Computed values

With PBE+D3(BJ), we obtain for TiSnS₄ [P3m1] (uniaxially strained by -1.5% along [112̄0]) (remark: doubtful: the gap is so narrow that the bands may be inverted) a harmonic mean of the directional hole effective masses of 0.222 m₀. Calculations on SnSi₅C₆ [Pm] (biaxial ε∥ = -1.5%, (001) plane) with PBEsol yield an electron effective mass of 0.29 m₀. Calculations on Mo2CuCo [P3m1] with r2SCAN yield a Fermi velocity averaged over the Fermi surface of 4.442 10⁵ m/s, a spin polarization ratio near the Fermi energy of 2.47 % and a highest spin magnetic moment among all atomic sites of 1.611 μB. With r2SCAN+SOC, we obtain for AgTlTe [Pnma] a mean atomic volume of 28 Å3/atom. In the lab, it shows a volume of 27.63 Å³/atom (diffraction). Calculations on a 2D slab of BiSbSe₂Te with rSCAN yield an ionisation energy of 5.8 eV. With PBE, we obtain for InScAl₂O₆ [P2₁/c] a mean atomic volume of 11 Å3/atom. Calculations on a 2D slab of Sb₂Te₂Se with PBEsol yield an a of 4.151 Å, a b-axis lattice constant of 9.619 Å, an average nearest-neighbour interatomic distance of 2.808 Å and a thickness between the outermost atoms of 6.609 Å. With PBE, we obtain for θ-Al2O3 [C2/m] (+1.5% biaxial strain in the (001) plane) an elastic strain energy of 5.267 meV atom⁻¹ and a half-trace of the in-plane stress tensor (compression negative) of 5.772 GPa. Calculations on Cd₃Zn₃C₂S₂ [Cmm2] with PBEsol (remark: doubtful: it includes the strain energy of another functional's geometry) yield an E_f of 0.4 eV atom⁻¹. Calculations on NiSnSe [P2₁3] with RPBE yield a mean density of states in a window of roughly ±0.4 eV centred on EF of 0.353 states/eV per atom. Calculations on Ca2ScTaO6 [Pmm2] with PBE (remark: doubtful) yield a harmonic mean of the directional hole effective masses of 1.603 m₀. With HSE06@PBE, we obtain for InAlO₃ [P6₃/mmc] (at 9 GPa) a computed band gap Eg of 4.1 eV. With SCAN, we obtain for TaTiRu₃Co₃ [P4mm] (remark: doubtful: it includes the strain energy of another functional's geometry) an E_f of -0.1 eV atom⁻¹. Calculations on GaAl5PAs5 [Cm] with HSE06@PBE yield a computed direct gap Eg,dir of 2.385 eV. With HSE06@PBE, we obtain for In₃AlP₂As₂ [Cm] (biaxial ε∥ = +1.5%, (100) plane) a computed direct gap Eg,dir of 1.185 eV. With PBE0, we obtain for Pb₂SnTiO₆ [P4/mmm] a computed direct gap Eg,dir of 3.767 eV. Calculations on Ga₃Al₂N₂Sb₃ [Cm] with WC yield a mean density of states in a window of roughly ±0.2 eV centred on EF of 0.162 states/eV per atom. With r2SCAN, we obtain for Cu₄Ag₂GaSn [Amm2] (biaxial ε∥ = -2%, (010) plane) an a of 4.198 Å, a b-axis lattice constant of 6.436 Å, a lattice parameter c of 8.700 Å, a D_calc of 9.302 g/cm3, an average nearest-neighbour interatomic distance of 2.591 Å and a smallest first-neighbour distance of silver of 2.593 Å. With LAK, we obtain for ordered Ga₀.₇₅Al₀.₂₅N [P3m1] a mean atomic volume of 11 Å3/atom. With PBEsol, we obtain for Mn₂FeTe₃ [R3̄c] (biaxial ε∥ = +3%, (0001) plane) (remark: doubtful) a mean density of states in a window of roughly ±0.4 eV centred on EF of 1.023 states/eV per atom, a spin polarization ratio near the Fermi energy of -37.15 % and an elastic strain energy of 10.66 meV atom⁻¹. With HSE06@PBE, we obtain for NaLaZr₂O₆ [Imm2] (+3.6% biaxial strain in (001), no Poisson relaxation) a computed direct gap Eg,dir of 5.656 eV. With SevenNet-l3i5 (machine-learned potential), we obtain for In₂PF [P4/nmm] a G_VRH of 12.59 GPa, a Hill-averaged Young's modulus of 34.81 GPa, an elastic constant C11 of 71.99 GPa, an elastic constant C12 of 41.69 GPa, an elastic constant C13 of 29.59 GPa and an elastic constant C33 of 99.29 GPa. With PBEsol, we obtain for Y₂InN₃ [I4/mmm] a computed band gap Eg of 0.7 eV. With PBE, we obtain for BeZnO2 [Pmn21] (-3% biaxial strain in the (001) plane, other dimensions held) a computed band gap Eg of 2.4 eV.